DFT results

orthorhombic Mg$_3$WN$_4$ [Fmm2, no. 42]
functional: hybrid DFT (HSE06)
magnetization M: 0.00 μB/atom

rhombohedral NiZrF$_6$ [R$\bar{3}$, no. 148]
functional: r²SCAN+rVV10
formation enthalpy: -3.37 eV/atom

monoclinic NaBS$_2$O$_8$ [P2/c, no. 13]
functional: r²SCAN+rVV10
calculated E$_g$^dir: 6.98 eV

orthorhombic ScCoGe [Pnma, no. 62]
functional: DFT (r2SCAN)
atomic volume: 15.4 Å³/atom

Sn3(PO4)F3 [R3]
functional: r²SCAN+rVV10
shear modulus: 16 GPa
Young's modulus: 40 GPa

tetragonal Mg$_2$FeIr$_5$B$_2$ [P4/mbm, no. 127]
functional: DFT (r2SCAN)
ρ$_{calc}$: 14.07 g/cm³
E$_{compound}$ − E$_{competing}$ phases: -52 meV per atom
atomization energy per atom: 6.10 eV/atom
DOS at E$_F$: 0.27 per eV per atom

trigonal lanthanum monobromide (LaBr) [P$\bar{3}$m1, no. 164]
functional: vdW-DF-cx
remark: the magnetic order is undecided
magnetization M: 0.43 μB/atom

Li3VS4 [I-42m]
functional: the RPA on the volume (on PBEsol's orbitals)
equilibrium volume V$_0$ within the random phase approximation (RPA): 20.49 Å³/atom

monoclinic NaYCdO$_3$ [C2/m, no. 12]
functional: an optimally tuned hybrid with spin-orbit coupling
calculated energy band gap: 4.40 eV

rhombohedral Er$_3$Rh$_5$Zn$_2$ [R$\bar{3}$m, no. 166]
functional: DFT (r2SCAN)
formation enthalpy: -0.78 eV/atom

tetragonal Tl$_2$CuNiF$_6$ [P4/mbm, no. 127]
functional: r²SCAN+rVV10
ρ$_{calc}$: 7.88 g/cm³
E$_{compound}$ − E$_{competing}$ phases: 6 meV per atom
atomization energy per atom: 3.95 eV/atom

MnV3N4 [Pm-3m]
functional: DFT (r2SCAN)
ρ$_{calc}$: 6.09 g/cm³
E$_{compound}$ − E$_{competing}$ phases: 114 meV per atom
atomization energy per atom: 5.60 eV/atom
DOS at E$_F$: 0.61 per eV per atom

orthorhombic Ba$_4$Co$_3$O$_9$ [Imm2, no. 44]
functional: r²SCAN+U
magnetization M: 0.00 μB/atom

orthorhombic Cs$_2$MnV$_2$O$_6$Br$_2$ [Cmm2, no. 35]
functional: r²SCAN+U fit to orders
spin-wave bandwidth (total-energy mapping method): 8 meV
paramagnetic Curie temperature θ$_p$ by total-energy mapping of magnetic orders: -85 K
spin-wave velocity (total-energy mapping): 5.4 km/s
mean-field T_N from exchange constants fitted to magnetic orderings: 81 K

monoclinic Cd$_2$Mn$_3$O$_8$ [C2/m, no. 12]
functional: derived from a Pourbaix diagram (r²SCAN+U, with tabulated energies of ions and oxides)
maximum aqueous decomposition free energy per manganese atom between 0.6 and 1.5 V at pH 14: 0.33 eV

GdTeCl [Pmmn]
functional: r²SCAN+rVV10
atomic volume: 33.7 Å³/atom

Ti5Sn2S12 [P2/m], start: r²SCAN
functional: G0W0@r²SCAN
min. E$_g$^dir (G0W0, r2SCAN start): 0.99 eV
r2SCAN-based G0W0 direct–fundamental gap difference: 0.00 eV

VRu2Si2 [C2/m]
functional: DFT (PBE)
formation enthalpy: -0.35 eV/atom

monoclinic bismuth ferrite (BiFeO$_3$) [Cc, no. 9]
functional: DFT (r2SCAN)
ρ$_{calc}$: 7.70 g/cm³
E$_{compound}$ − E$_{competing}$ phases: 5 meV per atom
atomization energy per atom: 4.58 eV/atom
experimental value: BiFeO3 (R3c): density 8.31 g/cm³ (polycrystal, pycnometer)

monoclinic GdLuCu$_2$Se$_4$ [P2/m, no. 10]
functional: r²SCAN+rVV10
largest local moment: 6.97 Bohr magnetons
saturation magnetization: 0.00 T
ferromagnetic stabilization energy relative to the lowest competing magnetic order: -1 meV per magnetic atom

NaAlCrF6 [Pc]
functional: DFT (PBEsol)
remark: the magnetic order is undecided
magnetization M: 0.44 μB/atom

defect chalcopyrite zinc aluminum telluride
functional: HSEsol
calculated E$_g$^dir: 2.52 eV
calculated band gap with SOC: 2.08 eV
ρ$_{calc}$: 4.99 g/cm³
E$_{compound}$ − E$_{competing}$ phases: -23 meV per atom
experimental value: density 4.95 g/cm³ (defect chalcopyrite, structure assignment uncertain)

rhombohedral NiRhF$_6$ [R$\bar{3}$, no. 148]
functional: DFT (r2SCAN)
shear modulus: 36 GPa
Young's modulus: 87 GPa

cubic cadmium telluride (CdTe) [Pm$\bar{3}$n, no. 223]
functional: r²SCAN+rVV10
K$_0$: 33 GPa
experimental value: CdTe (zincblende, F-43m): bulk modulus 42 GPa (powder, high-pressure XRD)